DFT-PBEsol gives tetragonal Ru₃ZnGe₂ (space group P4/mmm, No. 123) a volume of 13.4 Å³ per atom.
r2SCAN+SOC predicts that tetragonal Nb₄RuMo₃ (space group P4/mmm, No. 123) has a volume of 16.5 Å³ per atom.
DFT-PBEsol gives Au2Pd (space group I4/mmm) a volume of 16.3 Å³ per atom.
DFT-PBEsol gives tetragonal Rb₂HfBrI₅ (space group I4mm, No. 107) a volume of 40.3 Å³ per atom.
DFT-PBEsol predicts that cubic Sn₃PbTe₄ (space group Pm3̄m, No. 221) has a volume of 31.6 Å³ per atom.
DFT (LDA) gives hexagonal Zr₂InN (space group P6₃/mmc, No. 194) a volume of 16.7 Å³ per atom.
SevenNet-l3i5+D3(BJ) (machine-learned potential) gives dehydroxylated pyrophyllite (Al₂Si₄O₁₁) (space group P1̄, No. 2) (-0.75% uniaxial strain along [010]) a volume of 13.1 Å³ per atom. Experimentally, unstrained Al2Si4O11 (P-1) has a volume of 13.06 Å³/atom (diffraction).
PET-OMat-S (machine-learned potential) gives tetragonal LiNaAl₂S₄ (space group I4̄, No. 82) a volume of 21.8 Å³ per atom.
DFT-r2SCAN gives cubic Mo₃W (space group Fm3̄m, No. 225) a volume of 15.7 Å³ per atom.
PET-OMAD-S (machine-learned potential) predicts that monoclinic Hg₃SbI₃ (space group Pm, No. 6) has a volume of 39.7 Å³ per atom.
DFT-HSE06 gives monoclinic B₄N₂AsP (space group Pm, No. 6) (at 3 GPa) a volume of 8.8 Å³ per atom.
DFT-PBEsol predicts that Hg5S4Te (space group I-4) has a volume of 27.0 Å³ per atom.
PET-OMAD-S (machine-learned potential) predicts that monoclinic Ti₇MnGe₄ (space group C2/m, No. 12) has a volume of 15.1 Å³ per atom.
GFN1-xTB (tight binding) predicts that orthorhombic InAl₂P₃ (space group Imm2, No. 44) (at 3 GPa) has a volume of 22.1 Å³ per atom.
HSE12s predicts that rhombohedral Zr₂SnN (space group R3m, No. 160) has a volume of 17.1 Å³ per atom.
DFT-r2SCAN gives orthorhombic SrAgCuSi₂ (space group F222, No. 22) a volume of 18.8 Å³ per atom.
HISS predicts that tetragonal ZrTiGe (space group P4/nmm, No. 129) has a volume of 17.9 Å³ per atom.
DFT-HSE06 gives D022 VAl3 (space group I4/mmm) a volume of 14.4 Å³ per atom.
HISS gives Sr4GeTeI2 (space group P2/m) (-1.5% uniaxial strain along [100]) a volume of 38.7 Å³ per atom.
BLYP predicts that AuO (space group P42/mmc) has a volume of 16.4 Å³ per atom.
r2SCAN+rVV10 gives trigonal TiPdB (space group P3̄m1, No. 164) a volume of 12.0 Å³ per atom.
DFT-PBEsol predicts that monoclinic CuHg₂GaTe₃S (space group Cm, No. 8) (+1.2% biaxial strain in the (001) plane) has a volume of 28.2 Å³ per atom.
HISS predicts that tetragonal Sc₃Ti₃Ru₂Al₄ (space group I4/mmm, No. 139) has a volume of 16.4 Å³ per atom.
DFT-PBEsol gives Nb3W2Al (space group P4/mmm) a volume of 16.5 Å³ per atom.
DFT-PBEsol gives rhombohedral HgZn₃Te₄ (space group R3m, No. 160) a volume of 29.5 Å³ per atom.
N12 gives rhombohedral CsNaPdH₂ (space group R3m, No. 160) a volume of 26.1 Å³ per atom.
DFT-PBEsol predicts that tetragonal Sc₂AgSi₂ (space group P4/mbm, No. 127) has a volume of 17.3 Å³ per atom.
DFT-r2SCAN gives cubic calcium hexafluorotitanate (space group Fm3̄m, No. 225) a volume of 17.6 Å³ per atom. Experiment gives CaTiF6 (R-3m) a volume of 16.99 Å³/atom (diffraction).
DFT-PBEsol predicts that rhombohedral La₂NiZn (space group R3m, No. 160) has a volume of 23.5 Å³ per atom.
DFT-PBEsol predicts that tetragonal AgHg₂BSe₄ (space group I4̄, No. 82) (-1.6% biaxial strain in the (001) plane) has a volume of 23.2 Å³ per atom.
DFT-HSE06 gives Sr2RuGa (space group R3m) (+1.5% biaxial strain in the (0001) plane) a volume of 33.7 Å³ per atom.
DFT (LDA) predicts that tetragonal barium tritelluride (space group P4̄2₁m, No. 113) has a volume of 32.1 Å³ per atom.